Computed values

alpha-Li$_2$O, +1.2% equibiaxial strain in (111) by PBEsol (remark: doubtful) → mean lattice thermal conductivity at 300 K 18.21 W/(m K), lattice thermal conductivity across the c axis at 300 K 17.58 W/(m K), lattice thermal conductivity along the c axis at 300 K 19.48 W/(m K), mean lattice thermal conductivity at 300 K with a single isotope of each element 18.72 W/(m K)
GaBPSb (space group P3m1), +1% biaxial strain in the (0001) plane by PET-OMAD-S (machine-learned potential) → mean lattice thermal conductivity at 300 K 53.76 W/(m K), lattice thermal conductivity across the c axis at 300 K 59.93 W/(m K), lattice thermal conductivity along the c axis at 300 K 41.42 W/(m K), mean lattice thermal conductivity at 300 K with a single isotope of each element 56.38 W/(m K)
trigonal Ca1 Cd2 P2 (space group P$\bar{3}$m1, trigonal) by PET-OMat-S (machine-learned potential) → mean lattice thermal conductivity at 300 K 2.575 W/(m K), lattice thermal conductivity across the c axis at 300 K 2.767 W/(m K), lattice thermal conductivity along the c axis at 300 K 2.193 W/(m K), mean lattice thermal conductivity at 300 K with a single isotope of each element 2.607 W/(m K)
wurtzite BeO by PET-MAD-S 1.6 (machine-learned potential) → mean lattice thermal conductivity at 300 K 330.1 W/(m K), lattice thermal conductivity across the c axis at 300 K 337.7 W/(m K), lattice thermal conductivity along the c axis at 300 K 314.9 W/(m K), mean lattice thermal conductivity at 300 K with a single isotope of each element 337.0 W/(m K) [experimental value: thermal conductivity = 250 W/(m K) (wurtzite, ceramic), thermal conductivity = 370 W/(m K) (bromellite, in the basal plane), thermal conductivity = 370 W/(m K) (300 K)]
B2AsSb (space group P-4m2), at 4 GPa by PET-OMat-S (machine-learned potential) → mean lattice thermal conductivity at 300 K 283.2 W/(m K), lattice thermal conductivity across the c axis at 300 K 321.1 W/(m K), lattice thermal conductivity along the c axis at 300 K 207.4 W/(m K), mean lattice thermal conductivity at 300 K with a single isotope of each element 357.7 W/(m K)
CuAu-ordered GaAlN2 (space group P-4m2) by PET-OMat-S (machine-learned potential) → mean lattice thermal conductivity at 300 K 124.4 W/(m K), lattice thermal conductivity across the c axis at 300 K 138.8 W/(m K), lattice thermal conductivity along the c axis at 300 K 95.50 W/(m K), mean lattice thermal conductivity at 300 K with a single isotope of each element 132.5 W/(m K)
MgSiN2 (space group R-3m) by PET-OMat-S (machine-learned potential) → mean lattice thermal conductivity at 300 K 40.80 W/(m K), lattice thermal conductivity across the c axis at 300 K 43.36 W/(m K), lattice thermal conductivity along the c axis at 300 K 35.67 W/(m K), mean lattice thermal conductivity at 300 K with a single isotope of each element 43.48 W/(m K) [experimental value: MgSiN2 (Pna21): thermal conductivity = 23 W/(m K) (ceramic, 300 K), thermal conductivity = 21.9 W/(m K) (ceramic), thermal conductivity = 23 W/(m K) (polycrystal, 300 K)]
zinc-blende CdS (space group F-43m), at 2 GPa by PET-MAD-S 1.6 (machine-learned potential) → mean lattice thermal conductivity at 300 K 10.68 W/(m K), mean lattice thermal conductivity at 300 K with a single isotope of each element 11.14 W/(m K) [experimental value: CdS (P63mc) at ambient pressure: thermal conductivity = 20 W/(m K) (300 K, approximate)]
cubic AlP, -1% axial strain in the [001] direction by PET-OMAD-S (machine-learned potential) → mean lattice thermal conductivity at 300 K 85.59 W/(m K), lattice thermal conductivity across the c axis at 300 K 86.28 W/(m K), lattice thermal conductivity along the c axis at 300 K 84.22 W/(m K), mean lattice thermal conductivity at 300 K with a single isotope of each element 85.59 W/(m K) [experimental value: unstrained AlP (F-43m): thermal conductivity = 0.9 W/(cm K) (300 K); unstrained AlP (sphalerite, F-43m): thermal conductivity = 92 W/(m K) (300 K); unstrained AlP (zincblende, F-43m): thermal conductivity = 0.9 W/(cm K)]
galena (PbS) (space group Fm-3m) by PBEsol → mean lattice thermal conductivity at 300 K 2.089 W/(m K), mean lattice thermal conductivity at 300 K with a single isotope of each element 2.091 W/(m K) [experimental value: thermal conductivity = 2.5 W/(m K) (300 K, experimental lattice conductivity quoted from El-Sharkawy 1983)]
defect chalcopyrite HgAl$_2$Se$_4$ (space group I$\bar{4}$, tetragonal) by PET-MAD-S 1.6 (machine-learned potential) → mean lattice thermal conductivity at 300 K 2.080 W/(m K), lattice thermal conductivity across the c axis at 300 K 2.121 W/(m K), lattice thermal conductivity along the c axis at 300 K 1.997 W/(m K), mean lattice thermal conductivity at 300 K with a single isotope of each element 2.096 W/(m K)
trigonal ordered AlP$_{0.5}$Sb$_{0.5}$ (space group P3m1, trigonal), under 1 GPa by PET-MAD-S 1.6 (machine-learned potential) → mean lattice thermal conductivity at 300 K 31.49 W/(m K), lattice thermal conductivity across the c axis at 300 K 34.69 W/(m K), lattice thermal conductivity along the c axis at 300 K 25.09 W/(m K), mean lattice thermal conductivity at 300 K with a single isotope of each element 32.04 W/(m K)
orthorhombic As2 Fe1 (space group Pnnm, orthorhombic), under 5 GPa by PET-OMAD-S (machine-learned potential) → mean lattice thermal conductivity at 300 K 40.27 W/(m K), mean lattice thermal conductivity at 300 K with a single isotope of each element 40.50 W/(m K)
ZnO (space group F-43m), +4.5% biaxial strain in the (111) plane by PET-OMAD-S (machine-learned potential) → mean lattice thermal conductivity at 300 K 36.07 W/(m K), lattice thermal conductivity across the c axis at 300 K 38.08 W/(m K), lattice thermal conductivity along the c axis at 300 K 32.06 W/(m K), mean lattice thermal conductivity at 300 K with a single isotope of each element 38.16 W/(m K) [experimental value: unstrained ZnO (P63mc): thermal conductivity = 54 W/(m K) (single crystal, along c, 300 K); unstrained ZnO (wurtzite, P63mc): thermal conductivity = 54 W/(m K) (300 K), thermal conductivity = 60 W/(m K) (in the basal plane)]
3R-CuGaO$_2$ by PET-OMat-S (machine-learned potential) → mean lattice thermal conductivity at 300 K 18.34 W/(m K), lattice thermal conductivity across the c axis at 300 K 13.86 W/(m K), lattice thermal conductivity along the c axis at 300 K 27.29 W/(m K), mean lattice thermal conductivity at 300 K with a single isotope of each element 18.57 W/(m K)
zinc-blende ZnSe, under 1 GPa by PET-OMat-S (machine-learned potential) → mean lattice thermal conductivity at 300 K 17.48 W/(m K), mean lattice thermal conductivity at 300 K with a single isotope of each element 18.39 W/(m K) [experimental value: ZnSe (F-43m) at ambient pressure: thermal conductivity = 0.19 W/(cm K), or 19 W/(m K) (298 K)]